Simulation summary

When BiHgO2Cl (space group C2/c) is calculated with r2SCAN+rVV10, the formation energy is -1.04 eV/atom.
We ran r²SCAN on Li2Be3S4 (space group P-4m2) and found that its formation energy is -1.25 eV/atom.
When InPS4 (space group C2/m) is calculated with r2SCAN+rVV10, the formation energy is -0.48 eV/atom.
We ran r²SCAN on Hf2Ga2C (space group P-3m1) and found that its formation energy is -0.67 eV/atom.
When CaY2Cu4 (space group Immm) is calculated with r²SCAN, the formation energy is -0.16 eV/atom.
We ran GGA-PBE on CsCl-type ZrRu and found that its formation energy is -0.65 eV/atom. Measurements on it find a formation enthalpy of -137 kJ/mol (calorimetry).
We ran LDA on Pt2PbSn2 (space group P63/mmc) and found that its formation energy is -0.42 eV/atom.
When KIr2Sb2 (space group I4/mmm) is calculated with r²SCAN, the formation energy is -0.36 eV/atom.
We ran r²SCAN on NaZn25S25Cl (space group R3) and found that its formation energy is -0.99 eV/atom.
We ran r²SCAN on La2Ru2Al (space group C2/c) and found that its formation energy is -0.44 eV/atom.
When ThSi2 (space group I4_1/amd) (NSP calculation) is calculated with r2SCAN+rVV10, the formation energy is -0.63 eV/atom. Experiment gives ThSi2 (Cc (tetragonal, α), I41/amd) a formation enthalpy of -42 kcal/mol (298 K).
We ran r2SCAN+U on Na3FeO4 (space group C2/m) and found that its formation energy is -1.47 eV/atom.
We ran r²SCAN on LiGdOSe (space group R-3m) and found that its formation energy is -2.60 eV/atom.
When ordered Ge0.6Si0.4Te (space group Cm) is calculated with r²SCAN, the formation energy is 0.09 eV/atom.
We ran r2SCAN+rVV10 on CuAu-ordered CuInTe2 and found that its formation energy is -0.33 eV/atom. In experiments on CuInTe2 (I-42d), the formation enthalpy is -107.1 kJ/mol.
We ran r²SCAN on ordered LaOI0.5Cl0.5 (space group P4mm) and found that its formation energy is -3.27 eV/atom.
We ran r²SCAN on YNiCd (space group P-62m) and found that its formation energy is -0.35 eV/atom.
When ordered Cd0.5Zn0.5 (space group R-3m) (NSP calculation) is calculated with r²SCAN, the formation energy is 0.11 eV/atom.
We ran r²SCAN on NdIrSi3H (space group Cm) and found that its formation energy is -0.61 eV/atom.
When YNiSn (space group Pnma) is calculated with r²SCAN, the formation energy is -0.71 eV/atom.
We ran r²SCAN on NpWO6 (space group P-1) and found that its formation energy is -2.61 eV/atom.
We ran r²SCAN on LaNi2Ga3 (space group P6/mmm) and found that its formation energy is -0.57 eV/atom.
When LuCu2InO4 (space group P-6m2) is calculated with r²SCAN, the formation energy is -1.95 eV/atom.
We ran r2SCAN+rVV10 on ordered W0.25Mo0.75Se2 (space group P6_3/mmc) and found that its formation energy is -0.72 eV/atom.
When KLaPt4 (space group P63mc) is calculated with r2SCAN+rVV10, the formation energy is -0.72 eV/atom.
We ran r²SCAN on NiPtGe (space group P4/nmm) and found that its formation energy is -0.37 eV/atom.
We ran r2SCAN+rVV10 on GaTeCl (space group Pnnm) and found that its formation energy is -0.88 eV/atom.
When Y2WO6 (space group Ccce) is calculated with r²SCAN, the formation energy is -3.27 eV/atom. As measured, Y2WO6 (P2/c) has a formation enthalpy of -2929 kJ/mol.
We ran r²SCAN on RhIrGa2 (space group Fm-3m) and found that its formation energy is -0.58 eV/atom.
When Sn2Nb3S6 (space group P-62m) is calculated with r²SCAN, the formation energy is -1.07 eV/atom.
We ran r²SCAN on Heusler Ni2MnSn (space group Fm-3m) and found that its formation energy is -0.24 eV/atom. In experiments on it, the formation enthalpy is -119 kJ/mol, or -0.308 eV per atom (give or take 0.03, by high-temperature direct reaction calorimetry).
When Na2Ca3Pd8Pb3 (space group Pm-3m) is calculated with r2SCAN+rVV10, the formation energy is -0.43 eV/atom.